First-principles data

With vdW-DF2, we obtain for Li2PbGeS4 (I-42m) a ΔH$_f$ of -0.96 eV/atom.
Calculations on UB2 (P6/mmm) with DFT-r2SCAN yield a cohesive energy per atom of 6.57 eV/atom. In the lab, it shows a cohesive energy of 430.3 kcal/mol (derived from the formation enthalpy).
Calculations on alpha-Al$_2$O$_3$ (R$\bar{3}$c) with DFT-r2SCAN yield a cohesive energy per atom of 6.45 eV/atom. Experiment gives it a cohesive energy of 3052 kJ/mol (α, 0 K, from formation enthalpies).
With RPBE, we obtain for rocksalt CoO (remark: the same as its TO mode, since it is a metal in this method) a zone-center LO phonon frequency of 293 cm⁻¹. In experiments on CoO (Fm-3m), the zone-centre LO phonon is 552 cm⁻¹ (rock-salt, 298 K, IR reflectance).
With CAM-B3LYP, we obtain for TiMgLa$_2$O$_6$ (P2$_1$/c) (using the r²SCAN-relaxed structure) a theoretical minimum direct band gap of 8.10 eV.
Calculations on cubic Y$_2$O$_3$ with DFT-r2SCAN yield a longitudinal sound speed of 6.87 km s⁻¹, a shear wave velocity of 3.63 km s⁻¹ and a Debye temperature θ$_D$ of 490 K. Experiment gives it a longitudinal speed of sound of 6.876 km/s (polycrystal, 99.99% dense, ultrasonic pulse-echo), a transverse speed of sound of 3.67 km/s (polycrystal, 99.99% dense, ultrasonic pulse-echo) and a Debye temperature of 460 K (bixbyite).
Calculations on SrO2 (I4/mmm) with rVV10 yield a cell volume per atom of 14.3 A^3/atom. As measured, it has a volume of 13.76 Å³/atom (diffraction).
Calculations on monoclinic GaTe (C2/m) with revPBE+D3 yield a cell volume per atom of 28.8 A^3/atom. When it is measured, the volume is 29.94 Å³/atom (diffraction).
With SCAN, we obtain for Li$_3$N (P6/mmm) a cell volume per atom of 10.8 A^3/atom. When Li3N (P6/mmm) is measured, the volume is 11.36 Å³/atom (diffraction).
With HSE06+D3, we obtain for gamma-PbCsI$_3$ a theoretical minimum direct band gap of 2.30 eV.
With r2SCAN+U, Reuss's bound at 300 K, we obtain for brownmillerite Co$_2$Sr$_2$O$_5$ (Ima2) an incompressibility of 97 GPa.
With DFT-HSE06, we obtain for In$_2$Zn$_2$S$_5$ (R3m) a ΔH$_f$ of -0.72 eV/atom.
With PET-OMAD, Reuss's bound at 300 K, on a structure that the potential relaxed and DFT didn't, we obtain for B3 BeTe an incompressibility of 56 GPa. Measurements on BeTe (F-43m) find a bulk modulus of 66.8 GPa.
With DFT (LDA), we obtain for hexagonal perovskite MgBa$_3$Sb$_2$O$_9$ (remark: of the electrons alone, at long wavelengths) an index of refraction of 2.01 and a linear birefringence of 0.0292.
With r2SCANh, we obtain for rhodochrosite (MnCO3) (R-3c) an a-axis lattice constant of 4.762 Å and a c-axis length of 15.564 Å. Measurements on it find a = 4.769, c = 15.654 Å (rhodochrosite, natural crystal, about 91 mol% MnCO3 with Fe, Mg, Ca).
Calculations on SmK$_3$As$_2$S$_8$ (C2/c) (at the r2SCAN+rVV10 geometry) with r2SCAN+rVV10 with independent particles and HSE06's gap, where absorption reaches 1 per μm (remark: by direct transitions alone, 0.43 eV above the indirect gap; 4f levels left out) yield a theoretical optical band gap of 3.19 eV. In the lab, it shows a band gap of 2.2 eV (UV/vis/NIR spectroscopy).
With SCAN, we obtain for CdTbCsSe$_3$ (Cmcm) a cell volume per atom of 31.8 A^3/atom. Experiment gives it a volume of 31.23 Å³/atom (153 K, diffraction).
Calculations on AgAsSe$_2$ (R$\bar{3}$m) with DFT-r2SCAN yield a cell volume per atom of 21.4 A^3/atom. Experiment gives it a volume of 22.54 Å³/atom (diffraction).
Calculations on CdBiO$_2$Cl (P2$_1$/m) with vdW-DF3-opt2 yield a ΔH$_f$ of -1.35 eV/atom.
With CAM-B3LYP, we obtain for NaSb (P2$_1$/c) (at the r2SCAN+rVV10 geometry) a theoretical E$_{gap}$ of 3.28 eV. When it is measured, the band gap is 0.8 eV (monoclinic, approximate).
With revPBE+D3, we obtain for B2 IrLu (Pm$\bar{3}$m) a cell volume per atom of 18.1 A^3/atom. Measurements on IrLu (Pm-3m) find a volume of 18.50 Å³/atom (diffraction).
With DFT-r2SCAN, we obtain for α-Cs$_3$Sb$_2$Cl$_9$ (P321) a cell volume per atom of 33.8 A^3/atom. In experiments on it, the volume is 33.68 Å³/atom (diffraction).
With DFT-r2SCAN, we obtain for N$_6$H$_{24}$Sb$_4$S$_3$O$_{12}$F$_{12}$ (P3) a cell volume per atom of 10.3 A^3/atom.
Calculations on Cr2AlC MAX phase (P63/mmc) with OFR2 yield a spin magnetic moment μ$_S$ on the chromium atom of 0.88 μB and a spin magnetic moment μ$_S$ on the carbon atom of 0.04 μB.
Calculations on Cs2Ba3(P2O7)2 (P212121) with RPBE yield a cell volume per atom of 19.6 A^3/atom. Measurements on it find a volume of 17.60 Å³/atom (296 K, diffraction).
Calculations on Dy3Ga5O12 (Ia-3d) with r2SCAN0 yield an a-axis lattice constant of 12.197 Å. When it is measured, a = 12.306 Å (300 K, diffraction).
With DFT (LDA), we obtain for FeI2 (P-3m1) a spin magnetic moment μ$_S$ on the iron atom of 0.00 μB. Measurements on it find an ordered moment of 3.7 μB (CdI2 type, for Fe).
With r2SCAN+rVV10, we obtain for double perovskite NbGdBa$_2$O$_6$ (I4/m) a cohesive energy per atom of 6.67 eV/atom.
Calculations on rutile NiF$_2$ (P4$_2$/mnm) with RPBE yield an a-axis lattice constant of 4.809 Å and a c-axis length of 3.137 Å. As measured, it has a = 4.65, c = 3.083 Å (rutile).
With DFT-PBEsol, we obtain for EuKGeS$_4$ (P2$_1$) an a-axis lattice constant of 6.589 Å, a unit-cell parameter b of 6.503 Å, a c-axis length of 8.673 Å and a lattice parameter β of 107.67 °.
With DFT-r2SCAN, we obtain for Yb2Ti2O7 (Fd-3m) an isotropic shear modulus of 110 GPa, an isotropic Young's modulus of 280 GPa, a ν$_{iso}$ of 0.270, an elastic stiffness c11 of 366 GPa, an elastic stiffness c12 of 122 GPa and an elastic stiffness c13 of 122 GPa.
Calculations on TaPt3 (P21/m) with SCAN yield a ΔH$_f$ of -0.84 eV/atom.